Simulation summary

triclinic Hf1 O2 Ti1 Zr2 in #1 | WC | calculated E_gap: 0.00 eV
monoclinic C6 F1 I2 N3 O6 in #5, pressure: 2 GPa | HSE06+D3 | calculated E_gap: 2.72 eV
WMoRuCo5 in P1 | HSE06 | calculated E_gap: 0.00 eV
trigonal Hg2 Se1 Te5 Zn4 in #156 | WC | calculated E_gap: 0.00 eV
Li3CoC4 in Immm | PBEsol | calculated E_gap: 0.00 eV
SrMg2Bi2O8 in R-3 | B1WC | calculated E_gap: 2.19 eV
tetragonal Co1 Ga2 Mg1 Rh4 in #123, strained +3.6% in shear between [001] and [110] | HSE06 | calculated E_gap: 0.00 eV
Heusler Co₂MnGa in #225 | SOGGA | calculated E_gap: 0.00 eV; vs experiment: band gap 0 eV (a metal, no gap)
orthorhombic Be1 Cd2 S1 Se2 in #44, fixed BeZn₂SSe₂ cell | sX-LDA | calculated E_gap: 2.41 eV
triclinic C₁₁H₁₇NO₃ in #1 | rVV10 | calculated E_gap: 4.22 eV
orthorhombic Fe5 Pd1 Pt6 in #65, AFM, alternating (100) planes | r2SCAN | calculated E_gap: 0.00 eV
monoclinic Pb3 S2 Sn3 Te4 in #6, +1% uniaxial strain parallel to [100] | HSE06 | calculated E_gap: 0.27 eV
trigonal Mg2 Se3 Ta1 in #164 | WC | calculated E_gap: 0.00 eV
orthorhombic Au1 Cs4 H3 in #25 | TPSSh | calculated E_gap: 2.55 eV
tetragonal Ag1 F6 Na1 Zn2 in #123 | rSCAN | calculated E_gap: 2.65 eV
Mg5HgSTe5 in Pmm2 | TPSSh | calculated E_gap: 2.08 eV